Calculated properties

hexagonal CdSe, ε_[11̄00] = +2%, uniaxial; r2SCAN; volume per atom 29 Å³ per atom [observed: unstrained CdSe (P63mc): volume 28.05 Å³/atom (diffraction)]
rhombohedral magnesium cadmium tungsten oxide MgCd₂WO₆ in R3, pressurized to 5 GPa; OFR2; volume per atom 11 Å³ per atom
tetragonal scandium antimonide Sc₂Sb in P4/nmm; HSEsol; volume per atom 22 Å³ per atom [observed: volume 23.09 Å³/atom (293 K, diffraction)]
tetragonal calcium magnesium germanide CaMgGe in P4/nmm; HSE06; volume per atom 24 Å³ per atom
Sc2CF2 in P-3m1; r2SCAN; volume per atom 13 Å³ per atom
hexagonal tantalum palladium sulfide TaPdS₂ in P6̄m2; PET-OMat-S (machine-learned potential); volume per atom 18 Å³ per atom
tetragonal Y₂VAsO₈ in I4̄m2; PBEsol; volume per atom 13 Å³ per atom
tetragonal barium magnesium antimonide BaMg₂Sb₂ in I4/mmm; PET-OMAD-S (machine-learned potential); volume per atom 30 Å³ per atom [observed: BaMg2Sb2 (P-3m1): volume 31.92 Å³/atom (diffraction)]